First-principles data

Q: What does vdW-DF-cx give for ScBiOS2 [#129]?
A: The formation energy per atom is -1.69 eV/atom.

Task: estimate the PBEsol result for chalcopyrite zinc silicon diphosphide (biaxially strained by -1.6% in the (001) plane).
Answer: cell volume per atom 18.4 Å3/atom

Task: estimate the WC result for AlB4NSb4 [R3m] (at 5 GPa).
Answer: calculated band gap 0.00 eV

Task: estimate the PET-OMAD-S (machine-learned potential) result for Mo2ZnMgO8 [#3].
Answer: cell volume per atom 10.9 Å3/atom

Q: What does r²SCAN give for Mg6SeS2Te3 [#157] (+1% equibiaxial strain in (0001), other strain components zero) (remark: doubtful)?
A: The hole effective mass mh* harmonically averaged over directions is 0.524 m_0.

Q: What does vdW-DF give for Sn2Mg2CsAs3 [#47] (remark: doubtful: it includes the strain energy of another functional's geometry)?
A: The formation energy per atom is -0.35 eV/atom.

Q: What does PBEsol give for GaAl2PAs2 [#44]?
A: The min. optical phonon freq. at Γ (imag. as negative) is 90.70 cm⁻¹.

Task: estimate the mBEEF result for Sc5Sb4Te [#71] (remark: doubtful: it includes the strain energy of another functional's geometry).
Answer: formation energy per atom -1.08 eV/atom

Task: estimate the HSE12s result for Pd2MnMg [#166].
Answer: magnetization M 0.00 μ_B/atom

Task: estimate the r²SCAN result for FeCoNi2 [I4/mmm] (+1.2% biaxial strain in the (001) plane).
Answer: cell volume per atom 11.0 Å3/atom

Task: estimate the HSE06 result for La2YScO6 [P21/c] (+0.8% biaxial strain in the (001) plane).
Answer: cell volume per atom 14.3 Å3/atom

Task: estimate the PET-OMAD-S (machine-learned potential) result for In4PSb3 [I-42m].
Answer: modulus of rigidity (Hill average) 21.01 GPa, E_Hill 54.89 GPa, C11 65.63 GPa, C12 38.11 GPa, C13 38.07 GPa and C33 64.34 GPa

Task: estimate the PBEsol result for PtCr3N [#115].
Answer: near-Fermi-level density of states (DOS, window half-width ≈ 0.4 eV) 1.042 states/eV per atom, largest local spin magnetic moment μ_spin 1.145 μB, spin-orbit-induced magnetic anisotropy energy (positive for an easy axis) 0.057 meV atom⁻¹, magnetocrystalline anisotropy energy per unit volume (positive values favor an easy axis) 0.823 MJ/m³ and orbital moment m_orb of the most strongly magnetic element 0.014 μB

Q: What does MACE-MPA-0 (machine-learned potential) give for Al4In2PSb5 [#8] (biaxially strained by -3.6% in the (001) plane)?
A: The energy difference ΔE with respect to the unstrained lattice is 26.73 meV atom⁻¹ and the average in-plane normal stress (+ tensile, − compressive) is -4.080 GPa.

Q: What does rVV10 give for C7H4Cl2O [#4] (biaxially strained by +3% in the (001) plane)?
A: The cell volume per atom is 12.5 Å3/atom.
In experiments on unstrained C7H4Cl2O (P21), the volume is 12.56 Å³/atom (120 K, diffraction).

Task: estimate the HSE06 result for BaPb2Hf3O9 [Cmmm].
Answer: calculated minimum vertical band gap 4.459 eV